Calculated properties

formula  symmetry  system  functional  remark  result  lab value
orthorhombic SrCuO2  Cmcm  -1% strain applied along the [010] axis  r2SCAN  -  longest center-to-vertex distance in the O coordination polyhedron 1.956 angstrom; average lateral strain 0.394 %  -
PbGe3  P-4m2  -  LDA  -  lowest zone-center optical phonon frequency (negative if imaginary) 41.91 1/cm  -
C10H11NTe  P-1  at 2 GPa  r²SCAN+D4+SOC  -  volume per atom 9.3 Å3/atom  C10H11NTe (P-1) at ambient pressure: volume = 11.24 Å³/atom (294 K, diffraction)
tetragonal gallium sesquisulfide  I4_1md  +2% strain applied along the [001] axis  mBJ  -  average electron effective mass 0.38 m₀  -
UCuP2  P4/nmm  -  HSE06  -  computed bandgap energy 0.00 eV  -
orthorhombic Ga4AlAs3Sb2  Imm2  biaxial ε∥ = +0.75%, (100) plane  PBEsol  -  volume per atom 25.3 Å3/atom  -
trigonal In2CN2O2  P-3m1  -  SevenNet-l3i5 (machine-learned potential)  without LO-TO splitting  maximum zone-center phonon frequency (no LO-TO splitting) 2109 1/cm  -
In4GeP2Te  I-42m  -  r2SCAN  -  ρ 5.163 g/cm^3; ⟨dNN⟩ 2.627 angstrom; cell parameter a 6.130 angstrom; unit-cell edge length c 12.35 angstrom; ⟨dNN⟩ (P site, 4-fold coordination) 2.600 angstrom  -
Mg2Co2Pb  P4/mbm  -  HSE06  doubtful: the cell isn't fully relaxed  magnetic moment per atom 0.75 μB/atom  -
orthorhombic Nb6Mo5Pt  Immm  -  PET-OMat-S (machine-learned potential)  -  Voigt–Reuss–Hill shear modulus 78.73 GPa; Hill-averaged Young's modulus 210.3 GPa; νH 0.336; polycrystalline longitudinal elastic wave velocity vl 5.620 km s⁻¹; S-wave velocity of the polycrystalline material 2.795 km s⁻¹; elastic-constant Debye temperature TD 363.7 K  -
hexagonal Ga4Se3S  P6_3mc  -1.2% strain applied along the [1-100] axis  MACE-MPA-0+D3(BJ) (machine-learned potential)  -  strain-induced change in total energy 0.950 meV atom⁻¹; σ_uniaxial (tensile > 0) -1.067 GPa  -
Te3Se4  C2/m  at 1.5 GPa  LDA  doubtful: it relaxed to a cell whose proportions differ from the given one's by over 8%  volume per atom 27.3 Å3/atom  -
tetragonal Ba2SrHf3O9  P4/mmm  at p = 3 GPa  PBEsol  -  volume per atom 14.0 Å3/atom  -
rhombohedral CsBiSSe  R3m  biaxial ε∥ = -1.6%, (0001) plane  HSE06  -  volume per atom 31.6 Å3/atom  -
tetragonal RuCo8  I4/mmm  -  SevenNet-l3i5 (machine-learned potential)  without LO-TO splitting  maximum zone-center phonon frequency (no LO-TO splitting) 266 1/cm  -
orthorhombic CaAlCuS3  Cmcm  -  MACE-MPA-0 (machine-learned potential)  -  volume per atom 17.9 Å3/atom  -